DFT results

Q: What does DFT-r2SCAN give for LuRhF6 [R-3] (remark: doubtful: two programs disagree under PBEsol)?
A: The CBM effective mass is 1.92 m₀.

Q: What does DFT-PBEsol give for Al2PbO4 [P6322, no. 182]?
A: The lowest optical-branch frequency at the BZ center (negative for an imaginary mode) is -134.0 cm^-1, the mean clamped-ion dielectric constant is 4.121, the n_avg (long-wavelength limit, mean over directions) is 2.030 and the refractive index difference n_e − n_o is 0.092.
Experiment gives Al2PbO4 (phase not stated) a refractive index of 1.85 (at 589 nm, along c).

Task: estimate the GW (G0W0@HSE06) result for ZnO [P63/m, no. 176].
Answer: theoretical band gap 3.41 eV
In the lab, ZnO (P63mc) shows a band gap of 3.2 eV (300 K).

Q: What does DFT-PBEsol give for AgMoFr2Br6 [Fm-3m, no. 225] (remark: without LO-TO splitting)?
A: The ω_max(Γ) is 210 cm^-1.

Q: What does DFT (LDA) give for B11 AuTi [P4/nmm, no. 129] (remark: without LO-TO splitting)?
A: The ω_max(Γ) is 294 cm^-1.

Task: estimate the DFT-PBEsol result for GaInW2O8 [Imm2, no. 44] (at 3 GPa).
Answer: theoretical band gap 0.00 eV

Q: What does DFT (LDA) give for InRbO2 [R-3m, no. 166] (-1.5% uniaxial deformation along [0001])?
A: The volume is 14.7 A^3/atom.

Task: estimate the SCAN result for Ga3P2As [Pmn21] (on the lattice of Al3P2As).
Answer: theoretical band gap 1.44 eV

Q: What does DFT (LDA) give for RhIrY2 [Fm-3m, no. 225] (remark: doubtful: it includes the strain energy of another functional's geometry)?
A: The E_form is -0.81 eV per atom.

Task: estimate the DFT-PBEsol result for Co [Pm-3n, no. 223] (remark: without LO-TO splitting).
Answer: ω_max(Γ) 402 cm^-1

Task: estimate the HSE12s result for PdBaF6 [Fm-3m, no. 225] (remark: doubtful).
Answer: CBM effective mass 1.21 m₀

Task: estimate the DFT-HSE06 result for α-cristobalite SiO2 [P41212, no. 92] (+1% uniaxial deformation along [001]).
Answer: volume 15.3 A^3/atom
Experiment gives unstrained SiO2 (P41212) a volume of 14.11 Å³/atom (10 K, diffraction).